Simulation summary

germanium monosulfide [P4/nmm], (100) slab, GeS-terminated, with GeS beneath, from the bulk band edges by r2SCAN+rVV10 → ionization potential (IP) 4.92 eV; vs experiment: GeS (orthorhombic (GeS-type, Pnma)): ionisation energy = 5.7 eV (photoemission)
yavapaiite-type BaSn(PO4)2, (001) slab, terminated by half a plane of Ba, with O beneath, from the bulk band edges by r2SCAN → ionization potential (IP) 4.42 eV
MnGe2F6 [P21/c], (010) surface, ending in Ge over F, F and F, from the bulk band edges by r2SCAN+U → ionization potential (IP) 6.47 eV
MnGeTe3 [R-3] by r2SCAN+rVV10 → layer exfoliation energy 20.9 meV/Å², exfoliation energy 87 meV per atom, monolayer density of states at the Fermi level 0.49 per eV per atom, work function W of the 2D sheet 5.10 eV
CaLaAgTe3 [P21/m], F on Te's site, site 2e at 0.58 0.25 0.34 by r2SCAN+rVV10 with HSE06 band edges → (1+/0) donor level above the valence band 1.23 eV, (1+/0) donor level below the conduction band 0.02 eV
Rb2Pd3Se4 [Fddd], antisite palladium on the rubidium sublattice (Pd(Rb)) by r2SCAN+rVV10 with HSE06 band edges (remark: further charges may be stable) → (0/1−) acceptor level above the valence band 0.71 eV, (0/1−) acceptor level below the conduction band 0.92 eV
HfZrO4 [Pc], La on Hf's site next to Si on Hf's site, an ordered alloy by HSE06 (remark: the host may rearrange around La_Hf–Si_Hf(+2); the host may rearrange around La_Hf(+1)) → binding energy (energy released on pairing) for (La(Hf)–Si(Hf))•• from La(Hf)• + Si(Hf)• 0.41 eV
BaFe2(P2O7)F2 [Pmmn], (021) slab, terminated by O (out of OF), with 2 O, F (out of OF) and P beneath, from the bulk band edges by r2SCAN+U → electron affinity 3.21 eV
Cu2InSeS2 [Cc], (110) slab, Cu-terminated, with S and Cu beneath and, on the other side, S-terminated, with CuSe beneath by r2SCAN → average surface energy 0.49 J m-2, average isotropic surface stress (positive = tensile) 0.0 N/m
MgTi4N5 [Immm], (001) slab, terminated by half a plane of MgN, with TiN beneath by r2SCAN → surface energy 2.05 J m-2
ZnTe0.378Se0.622 [F-43m], random alloy by HSE06 → theoretical band gap with SOC 1.95 eV, theoretical bandgap bowing coefficient b 1.19 eV
zinc-blende GaAs [F-43m], N on As's site next to S on As's site by HSE06 → binding energy (energy released on pairing) for Fermi energy at the valence band edge 0.00 eV, binding energy (energy released on pairing) for Fermi energy at mid-gap 0.00 eV, binding energy (energy released on pairing) for neutral defects 0.00 eV